DFT results

Compound  Symmetry  Case  Method  Remark  Theoretical energy gap [eV]  observed
MoSeTe  No. 8  -  PBE+D3(BJ)  -  0.51  -
rutile manganese(II) fluoride (001)  No. 136  9.9 Å thick film  PBEsol+U  not the ground state  2.83  bulk MnF2 (rutile, P42/mnm): band gap 9.0 eV
β-gallium oxide (100)  No. 12  11.9 Å thick film  HSE06@PBE  -  3.95  bulk Ga2O3 (β, C2/m): optical gap 4.7 eV (single crystal, (100) face, UV transmission)
In$_{2}$Ga$_{6}$P$_{6}$SbAs  No. 1  -  HSE06@PBE  -  1.38  -
Al2GaAs3  Imm2  -  r2SCAN meta-GGA  -  1.80  -
Si$_{2}$SbAs$_{3}$O$_{14}$  No. 143  -  PBE+D2  -  2.73  -
potassium bismuth sulfide (110)  No. 123  17.8 Å thick film  HSE03  doubtful: the step to a band edge, which was taken from another method's bands, may not hold here  0.41  KBiS2 (R-3m): optical gap 1.55 eV (at room temperature, by diffuse reflectance, on a powder)
cuprite cuprous oxide (111)  -  9.8 Å thick film  DFT (PBEsol)  -  0.58  bulk Cu2O (cuprite, Pn-3m): band gap 2.2 eV
CdH$_{2}$  No. 225  -  DFT (PBEsol)  -  0.00  -
Be$_{3}$ZnSTe$_{3}$  No. 160  -  HSE03  -  2.40  -
A-type yttrium oxide (11-20)  -  3.6 Å thick film  RPBE  -  3.16  bulk Y2O3 (Ia-3): band gap 5.5 eV
Cs$_{2}$MoTlF$_{6}$  No. 225  -  DFT (PBE)  -  1.80  -
Hf3CN2  Immm  -  SCAN  -  0.00  -
Cs2SnBr2I4  Imm2  (110) surface, 6.6 Å film  HSE06@PBE  -  1.59  Cs2SnBr2I4 (alloy, Fm-3m): band gap 1.4 eV (film, from diffuse reflectance spectra)
2H-molybdenum ditelluride  -  -  LDA (VWN)  -  0.75  band gap 1.0 eV (2H)
anatase-type ZrO2  I41/amd  (110) surface, 5.6 Å film  DFT (PBEsol)  -  3.92  ZrO2 (phase not stated): band gap 5.8 eV (gate oxide)
PtSe2O5  C2/c  -  HSEsol  -  2.22  -
CdSc$_{2}$O$_{4}$  No. 160  -  DFT (PBE)  -  3.03  -
ordered InBr$_{0.5}$I$_{0.5}$  No. 38  -  rev-vdW-DF2  -  1.15  -
cubic gallium antimonide (110)  -  11.0 Å thick film  DFT-LDA  -  0.34  bulk GaSb (F-43m): band gap 0.67 eV (direct)
Li$_{5}$Sn$_{2}$ (0001)  No. 166  6.6 Å thick film  LDA (VWN)  -  0.00  -
L12 Pt$_{3}$Al (111)  -  8.9 Å thick film  DFT (PBEsol)  -  0.00  -
CdHgZn$_{2}$P$_{2}$Br$_{2}$  No. 25  -  HSE03  -  1.99  -
LaRh$_{2}$As$_{2}$ (100)  No. 129  6.5 Å thick film  r2SCAN meta-GGA  -  0.00  bulk LaRh2As2 (tetragonal CaBe2Ge2-type, P4/nmm): band gap 0 eV (metallic, no gap)